First-principles data

LuCo4B4 in P42/n, tetragonal was studied in DFT-r2SCAN, where its volume per atom equals 9.8 Å^3/atom.
CaPt2Ga2 in I4/mmm, tetragonal was studied in DFT-r2SCAN, where its volume per atom equals 19.0 Å^3/atom.
K2NaNb2O2(PO4)3 in Cc, monoclinic was studied in DFT-r2SCAN, where its volume per atom equals 13.5 Å^3/atom.
When TlAsS2 (P21/c) is measured, the volume is 25.61 Å³/atom (diffraction). Within r2SCAN+rVV10, TlAsS2 in R-3, rhombohedral is found to have a volume per atom of 27.0 Å^3/atom.
Within DFT-r2SCAN, Pd3Pb2S2 in I213, cubic is found to have a volume per atom of 21.1 Å^3/atom.
BaCrS2 in P4/nmm was studied in DFT-r2SCAN, where its volume per atom equals 24.4 Å^3/atom.
Within DFT-r2SCAN, MoRuZn in I4mm, tetragonal is found to have a volume per atom of 14.2 Å^3/atom.
In experiments on HfGeTe (P4/nmm), the volume is 21.22 Å³/atom (diffraction). Within rev-vdW-DF2, HfGeTe in P4/nmm, tetragonal is found to have a volume per atom of 21.2 Å^3/atom.
Within r2SCAN+rVV10, RbNaF2 in R-3m, rhombohedral is found to have a volume per atom of 16.4 Å^3/atom.
ThCo2B6 in Immm, orthorhombic was studied in DFT-r2SCAN, where its volume per atom equals 9.2 Å^3/atom.
Within r2SCAN+rVV10, Ba3AsN in P63/m, hexagonal is found to have a volume per atom of 30.0 Å^3/atom.
Within DFT-r2SCAN, NaTl2ScI6 in Fm-3m, cubic is found to have a volume per atom of 41.1 Å^3/atom.
CaMgZn2Si2 in P-6m2, hexagonal was studied in DFT-r2SCAN, where its volume per atom equals 18.6 Å^3/atom.
Within r2SCAN+rVV10, NbOCl2 in C2 is found to have a volume per atom of 20.1 Å^3/atom.
In experiments on MnO2 (P42/mnm), the volume is 9.25 Å³/atom (diffraction). Within r2SCAN+U, beta-MnO2 in P42/mnm is found to have a volume per atom of 9.2 Å^3/atom.
Experiment gives TbNbO4 (C2/c) a volume of 12.99 Å³/atom (296 K, diffraction). TbNbO4 in C2/c was studied in DFT-r2SCAN, where its volume per atom equals 12.4 Å^3/atom.
Within DFT-HSE06, RbBaInAs2 in Ima2, orthorhombic is found to have a volume per atom of 34.4 Å^3/atom.
ZrNb3Al2C2 in P3m1 was studied in DFT-PBEsol, where its volume per atom equals 14.9 Å^3/atom.
When MgIr2 (P63/mmc) is measured, the volume is 16.17 Å³/atom (diffraction). hexagonal Laves phase MgIr2 was studied in DFT-r2SCAN, where its volume per atom equals 16.2 Å^3/atom.
LuGeF7 in P21/c, monoclinic was studied in DFT-r2SCAN, where its volume per atom equals 12.7 Å^3/atom.
Within DFT-r2SCAN, NaSrCoH4 in I-4m2, tetragonal is found to have a volume per atom of 13.0 Å^3/atom.
Within DFT-r2SCAN, Na2PtS2 in Cmc21 is found to have a volume per atom of 20.0 Å^3/atom.
In experiments on AgCrO2 (R-3m), the volume is 11.90 Å³/atom (diffraction). Within r2SCAN+U, delafossite silver chromite is found to have a volume per atom of 12.0 Å^3/atom.
CdBrCl in Pnma, orthorhombic was studied in DFT-r2SCAN, where its volume per atom equals 28.3 Å^3/atom.
Within optB86b-vdW, LaPdP in P63/mmc, hexagonal is found to have a volume per atom of 20.8 Å^3/atom.
Within r2SCAN+rVV10, cubic perovskite BaMoO3 is found to have a volume per atom of 13.2 Å^3/atom.
In the lab, CoAs2 (P21/c) shows a volume of 15.42 Å³/atom (diffraction). monoclinic cobalt diarsenide was studied in DFT-r2SCAN, where its volume per atom equals 15.3 Å^3/atom.
ThGaH in Cmcm, orthorhombic was studied in r2SCAN+rVV10, where its volume per atom equals 17.3 Å^3/atom.
Ta2FeH2 in I4/mmm, tetragonal was studied in DFT-r2SCAN, where its volume per atom equals 10.5 Å^3/atom.
Within rev-vdW-DF2, Sb4Te2S in R-3m is found to have a volume per atom of 30.2 Å^3/atom.
Measurements on As2Te3 (C2/m) find a volume of 28.35 Å³/atom (300 K, diffraction). Within r2SCAN+rVV10, alpha-As2Te3 in C2/m is found to have a volume per atom of 29.3 Å^3/atom.
When CuAlBr4 (P-42c) is measured, the volume is 29.04 Å³/atom (293 K, diffraction). CuAlBr4 in P-42c was studied in HSE06+D3, where its volume per atom equals 27.5 Å^3/atom.